Simulation summary

crystal  space group  system  observed  method  remark  result
tetragonal Au2 Si1 Te4 Zn1  I-42m, No. 121  -  -  DFT (PBEsol)  -  G_VRH 17.84 GPa; VRH Young's modulus 48.44 GPa; elastic modulus C11 71.38 GPa; elastic modulus C12 47.30 GPa; elastic modulus C13 50.32 GPa; elastic modulus C33 70.78 GPa
3R-NbS2  R3m, No. 160  -0.5% equibiaxial strain in (0001)  -  LDA (VWN)  -  DOS within ~0.2 eV of EF 0.921 states/eV per atom; ⟨vF⟩ 2.323 10⁵ m/s
tetragonal Al2 S2 Te1  I41md, No. 109  -  -  PET-OMAD-S (machine-learned potential)  -  bulk elastic modulus 30 GPa
LaSc2O4I  P4/mmm  -  -  DFT (PBEsol)  -  reciprocal of the direction-averaged inverse hole effective mass 0.551 m₀
cubic Cd3 Mg1 O4  P-43m, No. 215  [110] axis strained by +1.5%, remaining dimensions unchanged  -  MACE-MPA-0+D3(BJ) (machine-learned potential)  -  energy relative to the unstrained structure 1.516 meV per atom; uniaxial stress (tension positive) 2.099 GPa
tetragonal Mg4 Rb1 Sb3  P4/mmm, No. 123  under an applied pressure of 4 GPa  -  HSE06 hybrid DFT  -  wavenumber of the lowest-lying optical phonon at the Brillouin zone centre (negative if imaginary) 65.03 cm-1
γ-Ge3N4  -  uniaxially strained by +1.5% along [111]  -  PBEsol+D3(BJ)  -  calculated energy gap 2.0 eV
NbPt3  P4/mmm  -  -  r2SCAN meta-GGA  -  room-temperature resistivity 12 μΩ·cm
Zr2RhZn  Fm-3m  -  -  optPBE-vdW  -  mean atomic volume 18 Å³/atom
alpha-GeTe  R3m  -  GeTe (Fm-3m): volume = 27.16 Å³/atom (diffraction)  B1WC  -  mean atomic volume 26 Å³/atom
Mo3HfS7Te  P3m1  -  -  rVV10  without LO-TO splitting  ω_max(Γ) 417 cm-1
trigonal Pb2 S2 Sn1 Te1  P3m1, No. 156  -  -  DFT (PBEsol)  -  G_VRH 30.73 GPa; VRH Young's modulus 77.64 GPa; elastic modulus C11 93.76 GPa; elastic modulus C12 29.76 GPa; elastic modulus C13 42.10 GPa; elastic modulus C33 76.96 GPa
rhombohedral Mg1 Pb2 Sn1 Te4  R3m, No. 160  -2% equibiaxial strain in (11-20)  -  HSE06 hybrid DFT  without LO-TO splitting  ω_max(Γ) 216 cm-1
hexagonal Cu1 Ni2 Ru1  P-6m2, No. 187  +1% (11-20) biaxial strain, out-of-plane dimension fixed  -  HSE03  -  calculated energy gap 0.0 eV
LaIn2BiTeS3  Pm  -  -  DFT (PBEsol)  -  longitudinal wave speed cL in a polycrystal 2.884 km s⁻¹; speed of sound (shear waves, polycrystal) 1.558 km s⁻¹; Debye temperature ΘD from the average sound velocity 169.6 K
tetragonal Al1 Pd1 Rh2  P4/mmm, No. 123  -  -  HSE06 hybrid DFT  -  mean atomic volume 14 Å³/atom
trigonal Cd1 Se3 Zn2  P31m, No. 157  in the CdZn2S3 lattice  -  HSEsol  -  calculated smallest direct gap 2.347 eV
MoRu7  Cmm2  -  -  DFT (PBEsol)  -  mean atomic volume 14 Å³/atom
Al2Te5  Cc  on the lattice of In2Te5  -  optB88-vdW  doubtful  calculated smallest direct gap 0.950 eV
monoclinic Br1 Cl1 H1 Na1  Cm, No. 8  +1.5% (100) biaxial strain, out-of-plane dimension fixed  -  HISS+SOC  -  calculated energy gap 6.1 eV
wurtzite InAs  P63mc, No. 186  uniaxially strained by -1.6% along [0001]  InAs (wurtzite, P63mc): band gap = 0.48 eV (nanostructure, 10 K, polarized photocurrent spectroscopy)  SCAN0  -  calculated energy gap 1.4 eV
monoclinic Al1 Bi1 Te3  P21/m, No. 11  -  -  SOGGA  -  enthalpy of formation -0.2 eV/atom
orthorhombic Ni1 Te1  Cmcm, No. 63  -  Ni1 Te1 (P63/mmc): volume = 18.15 Å³/atom (diffraction)  PET-OMAD-S (machine-learned potential)  -  mean atomic volume 19 Å³/atom
ZrTi4MoN6  P3m1  -  -  optPBE-vdW  -  mean atomic volume 10 Å³/atom